DFT results

Nb₂MoAu (P4/mmm, #123) was studied in r²SCAN, where its mean atomic volume equals 17.2 Å³ per atom. Within r²SCAN, Pd₉InSb₂ (P3̄m1, #164) (in the Ni₉InSb₂ lattice) is found to have a N(E) within ~0.4 eV of EF of 0.221 states/eV per atom. Within r²SCAN, In₃Al₂P₄N (Imm2, #44) (remark: doubtful) is found to have a mean κ_lat (T = 300 K) of 15.83 W/(m·K) and a direction-averaged lattice contribution to the thermal conductivity at 300 K with every element isotopically pure of 15.86 W/(m·K). Within PBEsol, BaPb2O3 (Imma) (remark: doubtful) is found to have an electron effective mass m* of 0.65 mₑ. Cu3Au-type Pt₃Sn (ε_biax = +0.5% in the (111) plane) was studied in HISS+SOC, where its N(E) within ~0.2 eV of EF equals 0.260 states/eV per atom, its mean carrier speed at the Fermi energy equals 2.878 10⁵ m/s, its E(ε) − E(0) equals 0.845 meV atom⁻¹ and its mean in-plane stress σ∥ (positive = tensile) equals 1.665 GPa. AlB2-type ScB2 (P6/mmm) (-0.8% biaxial strain in the (0001) plane) was studied in r²SCAN, where its mean atomic volume equals 9.9 Å³ per atom. Experiment gives unstrained ScB2 (P6/mmm) a volume of 10.08 Å³/atom (diffraction). IrIn₂ (P4/mmm, #123) was studied in PBEsol (remark: without LO-TO splitting), where its highest phonon wavenumber at q = 0 (without LO–TO splitting) equals 203 cm⁻¹. Within r²SCAN, Ca₃MgC₈ (Immm, #71) (remark: doubtful: the cell and its end members may not have kept one structure) is found to have an alloy formation enthalpy from the P42/mnm parent compounds MgC₂ and CaC₂ of 32.79 meV atom⁻¹.